AlIn5N6 (P3m1)
functional: PET-OMAD-S (machine-learned potential)
volume: 14.7 Å³/atom

copper(II) selenide (F-43m)
functional: PBEsol
volume: 19.8 Å³/atom
experiment: CuSe (P63/mmc): volume = 19.31 Å³/atom (diffraction)

CuNi4La (P-6m2), [0001] axis strained uniaxially by +0.5%
functional: PBEsol
volume: 13.9 Å³/atom

HfO2 (P42/nmc), +1.5% biaxial strain in the (110) plane
functional: revPBE
volume: 11.8 Å³/atom
experiment: unstrained HfO2 (P21/c): volume = 11.53 Å³/atom (diffraction)

zinc-blende gallium phosphide
functional: GFN1-xTB (tight binding)
volume: 22.5 Å³/atom
experiment: volume = 20.24 Å³/atom (diffraction)

Mg4GeSiO8 (F-43m)
functional: r2SCAN
volume: 9.7 Å³/atom

CuPtAg (P3m1)
functional: PET-OMat-S (machine-learned potential)
volume: 15.0 Å³/atom

CuKH2O2 (C2)
functional: MACE-MPA-0+D3(BJ) (machine-learned potential)
volume: 14.3 Å³/atom